In the lab, C5H4LiNO3S (P-1) shows a volume of 10.97 Å³/atom (293 K, diffraction). When C₅H₄LiNO₃S (P1̄) is calculated with r²SCAN+rVV10, the volume is 10.5 Å³ per atom.
When Cu₂HgS (I4̄2d) is calculated with r²SCAN, the volume is 21.4 Å³ per atom.
When Ca₆Au₅P (Cmmm) is calculated with r²SCAN, the volume is 23.2 Å³ per atom.
We ran r²SCAN on NiGaSi (P4/nmm) and found that its volume is 13.8 Å³ per atom.
When C₁₄H₁₁N₃O₂ (P1̄) is calculated with r²SCAN+rVV10, the volume is 9.8 Å³ per atom.
When Cs₂Zn₃ScF₁₂ (R3̄m) is calculated with r²SCAN, the volume is 15.9 Å³ per atom.
When C₃₄H₂₂N₄O₈ (P1̄) is calculated with r²SCAN+rVV10, the volume is 9.2 Å³ per atom.
When rubidium lithium molybdate (Cc) is calculated with r²SCAN, the volume is 18.4 Å³ per atom.